| crystal | symmetry | theory | result | experimental value |
|---|---|---|---|---|
| KAgO$_2$ | No. 63 | HSE06 | ΔH$_f$ -0.56 eV per atom | - |
| MnFeS$_2$ | No. 31 | r²SCAN | ΔH$_f$ -0.77 eV per atom | - |
| K$_2$Sn(OH)$_6$ | No. 155 | r²SCAN+rVV10 | net magnetic moment μ 0.00 Bohr magnetons per atom | - |
| LuPt2Al2 | P4/nmm | r²SCAN | density 11.59 g/cm^3; energy above the convex hull of competing phases 57 meV/atom; atomisation energy per atom 5.73 eV per atom; DOS(E$_F$) 0.50 per eV per atom | - |
| CdI2-type FeBr$_2$ | - | r²SCAN+rVV10 | cell volume per atom 24.9 Å³ per atom | volume = 25.63 Å³/atom (293 K, diffraction) |
| TiCl2 | C2/c | r²SCAN linear response, mean field | T_N^MFA (linear response) 543 K | - |
| ordered BeI$_{1.5}$Br$_{0.5}$ | No. 17 | r²SCAN+rVV10 | cell volume per atom 30.5 Å³ per atom | - |
| K$_3$Fe$_2$Cl$_9$ | No. 160 | r²SCAN+U+rVV10 | largest atomic magnetic moment 3.99 μ_B; saturation magnetization 0.00 T; energy by which FM order is favored over the best competing order -9 meV per magnetic atom | - |
| LiMnF$_4$ | No. 14 | r²SCAN | density 3.52 g/cm^3; energy above the convex hull of competing phases -15 meV/atom; atomisation energy per atom 4.37 eV per atom | - |
| NaIn$_3$As$_2$Te$_2$ | No. 26 | r²SCAN+rVV10 | net magnetic moment μ 0.00 Bohr magnetons per atom | - |
| MgNi$_2$B$_2$ | No. 65 | r²SCAN | density 5.48 g/cm^3; energy above the convex hull of competing phases 151 meV/atom; atomisation energy per atom 4.88 eV per atom; DOS(E$_F$) 0.25 per eV per atom | - |
| NiMnO$_2$(OH)$_2$ | No. 12 | r²SCAN+rVV10 | density 4.41 g/cm^3; energy above the convex hull of competing phases 17 meV/atom; atomisation energy per atom 4.56 eV per atom | - |